| Crystal | Space group | System | experiment | Theory | Remark | Computed band gap [eV] |
|---|---|---|---|---|---|---|
| PbF4 | I4/mmm | sheet, 1 layer | - | DFT-LDA | - | 2.3 |
| H2Mg2O3 | P-3m1 | freestanding sheet, N = 2 layers | - | HSE06@PBE | - | 4.3 |
| MgO2Zn(11-20) | P3m1 | 9.9 Å thick film | Mg0.5Zn0.5O (alloy): band gap 4.5 eV (film, metastable solid solution) | PBEsol+D3 | - | 2.1 |
| CoP2(100) | P21/c | 10.1 Å thick film | bulk CoP2 (P21/c): band gap 0.34 eV (powder, temperature dependence of resistivity) | r2SCAN0 | doubtful: the step to a band edge, which was taken from another method's bands, may not hold here | 1.3 |
| ScBiO2Se | Cmcm | - | - | DFT (r2SCAN) | - | 1.3 |
| HgMgSeTe | Cm | - | - | DFT (PBE) | - | 0.2 |
| Cu3TaSe2S2 | Cmm2 | - | - | hybrid DFT (HSE06) | - | 2.6 |
| Ge5MgMn6Sn | P-6m2 | - | - | DFT (r2SCAN) | - | 0.0 |
| rock-salt TiN | Fm-3m | (110) surface, 10.5 Å film | bulk TiN (rock-salt (B1), Fm-3m): band gap 0 eV (a metal, no gap) | DFT-LDA | - | 0.0 |
| cubic CsPbCl3 | Pm-3m | - | - | HSE06@PBE | - | 2.7 |
| GaSbSe2Te | Pm | - | - | r2SCAN+rVV10 | - | 0.0 |
| GeHfO8Ti2 | C222 | - | - | hybrid DFT (HSE06) | - | 4.0 |